When ordered Na0.25Li0.75Cl (Imm2, #44) is calculated with HSE, the computed E_gap is 6.57 eV.
When Mg2Pb4S3Se3 (Cm, #8) is calculated with HISS, the electron effective mass is 0.29 mₑ.
We ran r²SCAN+rVV10 on AlGa3P2Sb2 (R3m, #160) (+1.2% strain applied along the [11-20] axis) and found that its computed E_gap is 0.00 eV.
When AlIn2N4Sc (R-3m, #166) (pressure: 4 GPa) is calculated with GGA-PBEsol, the computed E_gap is 1.72 eV.
We ran optPBE-vdW on ordered BCl1.5I1.5 (P-6, #174) (pressure: 1.5 GPa) and found that its V/N is 30.9 Å^3/atom.
We ran r²SCAN on ordered Zn0.25Cd0.75O (Pm-3m, #221) and found that its V/N is 12.3 Å^3/atom.
When CaTe (P6_3/mmc, #194) (P = 1.5 GPa, initial structure type NiAs) is calculated with r²SCAN+rVV10, the computed E_gap is 1.94 eV. In experiments on CaTe (Fm-3m) at ambient pressure, the optical gap is 4.1 eV.
We ran r²SCAN+D3(BJ) on BrCsIRb (Imm2, #44) and found that its electron effective mass is 0.38 mₑ.
We ran HSE on MoNbW4 (P-1, #2) and found that its V/N is 16.0 Å^3/atom.
We ran PET-OMAD-S (machine-learned potential) on Ag3Al6AuSr2 (P-6m2, #187) and found that its bulk modulus B is 75 GPa.
We ran rev-vdW-DF2 on AlTa2Zn (Amm2, #38) (+2% (001) biaxial strain) and found that its computed E_gap is 0.00 eV.
We ran GGA-PBEsol on Co4CuNi (F-43m, #216) and found that its computed E_gap is 0.00 eV.
We ran GGA-PBEsol on LaMoN3 (Ama2, #40) (constrained to the YMoN3 lattice) and found that its lowest q = 0 optical phonon frequency ν_opt (minus sign if imaginary) is 32.52 cm-1.
When AlCu2Zr (P6_3/mmc, #194) is calculated with WC, the computed E_gap is 0.00 eV.
We ran GGA-PBEsol on AsCdSSc (R3m, #160) and found that its static relative permittivity is 12.3.
We ran GGA-PBEsol on LiNbO3-type O3SnZn (R3c, #161) and found that its lowest q = 0 optical phonon frequency ν_opt (minus sign if imaginary) is 108.7 cm-1, its mean κ_lat (T = 300 K) is 7.471 W/(m K), its in-plane (⊥ c) lattice thermal conductivity at 300 K is 7.211 W/(m K), its κ_L,c(300 K) is 7.990 W/(m K) and its isotopically pure lattice thermal conductivity κ_pure at 300 K, averaged over x, y and z is 7.556 W/(m K).
When AuBi3Ca6Cu2 (Immm, #71) is calculated with BEEF-vdW, the V/N is 28.2 Å^3/atom.
When MgO4Te (I-4, #82) is calculated with GGA-PBEsol, the formation enthalpy is -1.42 eV atom⁻¹.
We ran r²SCAN on Al2GaNP2 (Imm2, #44) and found that its lowest q = 0 optical phonon frequency ν_opt (minus sign if imaginary) is 137.9 cm-1, its mean κ_lat (T = 300 K) is 25.70 W/(m K) and its isotopically pure lattice thermal conductivity κ_pure at 300 K, averaged over x, y and z is 26.16 W/(m K).
We ran LDA on GaSSeTl (C2/m, #12) (uniaxial ε_[100] = +3%, ε_⊥ = 0) and found that its computed minimum vertical band gap is 0.646 eV.
We ran rMS-RPBEl on Al3BaGaO8Sr (P3, #143) and found that its electron effective mass is 0.41 mₑ.
When NaRhS2 (P-3m1, #164) is calculated with TASK (remark: doubtful), the electron effective mass is 0.49 mₑ.
When Al2In3P3Sb2 (R3m, #160) (under +0.75% shear between [11-20] and [0001]) is calculated with r²SCAN, the strain energy is 0.129 meV per atom and the shear stress component is 0.205 GPa.
When Sn3Ge3Pb2 (R3m) is calculated with PET-MAD-S 1.6 (machine-learned potential), the V/N is 32.3 Å^3/atom.
We ran AM05 on Mg4Au4GaHg3 (P-43m) and found that its formation enthalpy is -0.22 eV atom⁻¹.
When Al2AsIn3N2P2 (Cm, #8) is calculated with vdW-DF-cx, the computed E_gap is 0.00 eV.
When Cd2Mg2S5Zn (Imm2, #44) is calculated with GGA-PBEsol, the V/N is 22.7 Å^3/atom.
We ran r²SCAN on NiTiV (I4mm, #107) (constrained to the TiNbNi lattice) and found that its electrical resistivity at 300 K is 70.3 μΩ·cm.
When PdTi4 (I4/mmm, #139) is calculated with optB86b-vdW, the V/N is 16.2 Å^3/atom.
When LiFeF6 (R-3) (on the lattice of LiOsF6) is calculated with LDA (remark: doubtful: it relaxed to a cell whose proportions differ from the given one's by over 8%), the net magnetic moment μ is 0.38 Bohr magnetons per atom.
We ran HSE06+D3(BJ) on Hf2SnS3Se3 (P3m1) (remark: doubtful: it includes the strain energy of another functional's geometry) and found that its formation enthalpy is -1.27 eV atom⁻¹.
When Cu2HgO4 (I41/amd) is calculated with HSE, the computed minimum vertical band gap is 2.567 eV.